Task: estimate the DFT-LDA result for Co₂CuO₄ spinel (remark: doubtful: it includes the strain energy of another functional's geometry).
Answer: heat of formation -1.28 eV per atom

Task: estimate the GGA-PBEsol result for MnRb₂Te₂ [Ibam] (-2.25% biaxial strain parallel to (001), zero out-of-plane strain).
Answer: maximum local spin moment 4.055 μ_B, strain energy per atom 6.400 meV/atom and mean in-plane normal stress in the tension-positive convention -1.105 GPa

Q: What does GW (G0W0 from PBE) give for fluorite CdF₂ [Fm3̄m]?
A: The theoretical E_g^dir is 6.147 eV.
In the lab, CdF2 (Fm-3m) shows a smallest direct gap of 8.7 eV.

Q: What does PBE+D3(BJ) give for W3MoS8 [P-6m2] (-1.2% biaxial strain in the (0001) plane)?
A: The volume is 17.0 Å³ per atom.

Task: estimate the GGA-PBE result for AgRu [P-6m2].
Answer: heat of formation 0.58 eV per atom

Q: What does GGA-PBE give for Mg4SSeTe2 [P4mm]?
A: The ΔE vs. P4/mmm order is -36.60 meV/atom.

Task: estimate the GGA-PBEsol result for MoCrCSi [R3m].
Answer: min. optical phonon freq. at Γ (imag. as negative) 127.7 cm⁻¹

Q: What does GGA-PBE give for SnO₂ [P3₁21] (remark: doubtful: it includes the strain energy of another functional's geometry)?
A: The heat of formation is -1.32 eV per atom.
In experiments on SnO2 (P42/mnm), the formation enthalpy is -580.9 kJ/mol (298 K, Barin thermochemical tables).

Q: What does PET-OMAD-S (machine-learned potential) give for MgHg2Te3 [I-4m2] (-2.4% uniaxial strain along [110])?
A: The volume is 34.1 Å³ per atom.

Q: What does GGA-PBEsol give for GeSe₂ [I4̄2d]?
A: The harmonic average of the effective mass of holes over crystal directions is 0.372 m_e.

Q: What does vdW-DF give for GaIn₂BiO₆ [R3]?
A: The electron effective mass is 0.76 m_e.

Q: What does PET-OMat-S (machine-learned potential) give for MnP-type PdGe [Pnma] (remark: without LO-TO splitting)?
A: The maximum zone-center phonon frequency (no LO-TO splitting) is 226 cm⁻¹.